DFT (LDA) gives Zr2CrMn2Fe (space group No. 12) (remark: doubtful) a net magnetic moment of 0.50 μB per atom.

MS-B86bl predicts that ordered Sr0.5Ca0.5IrFeGe2 (space group No. 21) has a net magnetic moment of 0.33 μB per atom.

DFT (PBEsol) gives Sr2LaFe3O9 (space group No. 164) a net magnetic moment of 0.64 μB per atom.

WC gives CoZn (space group No. 221) (remark: doubtful) a net magnetic moment of 0.31 μB per atom.

DFT (r2SCAN) gives Ni2Pt (space group No. 164) a net magnetic moment of 0.63 μB per atom.

DFT (PBEsol) gives AgFeI4 (space group No. 82) (remark: not the ground state) a net magnetic moment of 0.83 μB per atom.

rVV10+SOC gives ordered EuGa0.5Al0.5 (space group No. 160) a net magnetic moment of 3.67 μB per atom.

DFT (r2SCAN) predicts that MnNi7 (space group Fm-3m) (-2.25% biaxial strain in the (001) plane, other dimensions held) has a net magnetic moment of 1.02 μB per atom.

AM05+U predicts that MgMn2Hg2Te5 (space group No. 44) (remark: not the ground state) has a net magnetic moment of 1.00 μB per atom.

hybrid DFT (HSE06) gives RhRu (space group No. 221) a net magnetic moment of 2.07 μB per atom.

DFT (PBEsol) gives Co3RuGeSi3 (space group No. 146) a net magnetic moment of 0.11 μB per atom.

DFT (r2SCAN) gives Sc4RhIn (space group P4/mmm) a net magnetic moment of 0.42 μB per atom.

optB88-vdW predicts that MnCoNi4 (space group Pmm2) has a net magnetic moment of 1.17 μB per atom.

DFT (r2SCAN) gives Mn3Pt2 (space group No. 123) (remark: not the ground state) a net magnetic moment of 2.58 μB per atom.

MS-PBEl predicts that MoCdInF6 (space group No. 149) has a net magnetic moment of 0.33 μB per atom.

DFT (PBEsol) gives Ta2CrCo (space group Fm-3m) a net magnetic moment of 0.26 μB per atom.

Measurements on LaFeO3 (orthorhombic perovskite, Pnma) find a saturation moment per atom of 0.0088 μB (single crystal, in a saturating field, weak ferromagnetic moment of canted antiferromagnet). DFT (PBEsol) predicts that LaFeO3 (space group No. 74) has a net magnetic moment of 0.58 μB per atom.

sX-LDA predicts that BaCu3O4 (space group No. 65) (+4.5% uniaxial strain along [001]) (remark: doubtful) has a net magnetic moment of 0.12 μB per atom.

Measurements on unstrained CeCuGe (P63/mmc) find a saturation moment per atom of 0.4 μB (powder, 4.2 K, magnetization to 35 T extrapolated to zero field). hybrid DFT (HSE06) gives CeCuGe (space group No. 194) (+0.8% biaxial strain in the (0001) plane) a net magnetic moment of 0.34 μB per atom.

TPSSh gives Rb4RuO4 (space group C2/m) a net magnetic moment of 0.22 μB per atom.

As measured, unstrained Co2HfGa (Fm-3m) has a saturation moment per atom of 0.15 μB. DFT (PBEsol) gives Co2HfGa (space group No. 123) (+3% biaxial strain in the (001) plane) a net magnetic moment of 0.17 μB per atom.

DFT (r2SCAN) predicts that FeRh2In (space group No. 123) (-1.5% uniaxial strain along [100]) has a net magnetic moment of 1.16 μB per atom.

optPBE-vdW predicts that Sc2MnAuC (space group No. 123) (at 2 GPa) (remark: not the ground state) has a net magnetic moment of 0.35 μB per atom.

optB88-vdW predicts that TaVIr2O8 (space group Immm) (+1% biaxial strain in the (001) plane) has a net magnetic moment of 0.08 μB per atom.

WC gives MnAl2 (space group No. 123) a net magnetic moment of 0.42 μB per atom.

DFT (LDA) gives Ba2OsBiO6 (space group No. 148) (remark: not the ground state) a net magnetic moment of 0.30 μB per atom.

HSEsol predicts that Fe2Co2PtNi (space group P4/mmm) has a net magnetic moment of 1.94 μB per atom.

HISS gives TiVSeTe3 (space group P3m1) a net magnetic moment of 0.17 μB per atom.

WC gives MnB4 (space group No. 58) a net magnetic moment of 0.11 μB per atom.

BEEF-vdW predicts that L10 MnAl has a net magnetic moment of 1.17 μB per atom.

DFT (r2SCAN) gives TlFeB2O6 (space group No. 148) (on the lattice of InFeB2O6) a net magnetic moment of 0.50 μB per atom.

DFT (r2SCAN) predicts that Ba2MnTeO6 (space group No. 225) (+0.75% biaxial strain in the (001) plane) (remark: not the ground state) has a net magnetic moment of 0.50 μB per atom.